First-principles data

Pd-Cd-Ni compound Pd10CdNi (C2/m, monoclinic) by DFT (PBEsol) -> volume 14.6 Å³/atom
S2 Sb3 Sc1 Se4 (Pm, monoclinic) by HSE06+D3 -> volume 26.2 Å³/atom
Co-Fe-Pd-Ni compound CoFePd3Ni3 (P4mm, tetragonal) by PET-OMat-S (machine-learned potential) -> volume 12.7 Å³/atom
alpha-MoB2 by PET-OMAD-S (machine-learned potential) -> volume 8.6 Å³/atom; vs observed: volume 8.27 Å³/atom (diffraction)